Within r2SCAN+rVV10, Cs2HgPdCl6 (I4/mmm) is found to have a gap slope with pressure of -225 meV/GPa, a calculated gap slope with log volume of 5.04 eV, a calculated least direct gap slope with log volume of 4.00 eV and a hydrostatic bulk modulus of 22.4 GPa.

CaIn2Ga2 (I4/mmm) was studied in r²SCAN, where its resistivity times mean free path along worst axis equals 36.8 ×10⁻¹⁶ Ω m².

Measurements on Si (Ia-3) find a volume of 18.26 Å³/atom (diffraction). Si (Ia-3) was studied in r²SCAN, where its volume equals 18.4 Å³ per atom.

AgScSnSe4 (Imma) was studied in r2SCAN+rVV10, where its absorption of a small sphere in water (400 to 700 nm) equals 7.6 μm²/μm³ and its absorption of a small sphere in water (700 to 1350 nm) equals 2.2 μm²/μm³.

Cs3CrCl7 (P21/c) was studied in r2SCAN+U+rVV10, where its states at the Fermi level equals 0.53 per eV per atom.

Fe2RhO6 (P42/mnm) was studied in r2SCAN+U, where its plasma frequency equals 1.46 eV, its rms Fermi velocity equals 2.12 ×10⁵ m/s, its resistivity times mean free path equals 52.2 ×10⁻¹⁶ Ω m², its lowest plasma frequency equals 1.06 eV, its highest plasma frequency equals 1.62 eV and its resistivity times mean free path along best axis equals 43.2 ×10⁻¹⁶ Ω m².

K3La2SmTe6 (C2/m) was studied in r2SCAN+rVV10 shifted to the HSE06 gap, where its refractive index at long wavelengths equals 2.46, its electronic permittivity equals 6.06, its refractive index at 589 nm equals 2.76, its birefringence at long wavelengths equals 0.164, its birefringence at 589 nm equals 0.283 and its onset of direct absorption at 1 per μm equals 2.73 eV.

LaMnCo2 (R-3m) was studied in r²SCAN, where its largest spin moment within a sphere equals 3.51 μB.